crystal; space group; system; functional; remark; result; expt.
CuZr; Cm; +0.8% uniaxial strain along [100]; PBEsol; -; "a-axis lattice constant 6.479 Å; cell length b 8.147 Å; lattice constant c 5.284 Å; crystal density 7.604 g/cm³; mean nearest-neighbour distance 2.608 Å; distance from zirconium to the closest atom in its first coordination shell 2.672 Å"; unstrained CuZr (amorphous): density = 7.404 g/cm³
SnSiC2; P-4m2, tetragonal; -; rSCAN; -; calculated smallest direct gap 2.363 eV; -
GaAl2Sb3; Cm, monoclinic; Cm ordering; PBE; -; "crystal density 4.486 g/cm³; mean nearest-neighbour distance 2.694 Å; a-axis lattice constant 7.625 Å; cell length b 13.21 Å; lattice constant c 7.625 Å; angle β between the conventional lattice vectors a and c 109.5 degrees"; -
wurtzite GaAs; P63mc; +2% biaxial strain in the (10-10) plane; PBEsol+D3; -; atomic volume 23.5 Å3/atom; unstrained GaAs (F-43m): volume = 22.59 Å³/atom (diffraction)
CuAl; Pm-3m, cubic; -; LDA; -; "density of electronic states g(E) within roughly 0.2 eV on either side of the Fermi level 0.303 states/eV per atom; Fermi velocity averaged over the Fermi surface 9.158 10⁵ m/s"; -
Mg2PCl; R3m, rhombohedral; -; PBE; doubtful: the gap is so narrow that the bands may be inverted; electron effective mass m* 0.19 m_e; -
In3Al3NSb5; Pm; -; PBEsol; -; N-site bond length averaged over the 4 nearest neighbours 2.156 Å; -
Ti2Pb3C3Sn2; P3m1, trigonal; -; PBE; -; "density of electronic states g(E) within roughly 0.2 eV on either side of the Fermi level 0.727 states/eV per atom; spin polarisation near the Fermi level 25.43 %; max. atomic spin moment ms 1.015 μ_B"; -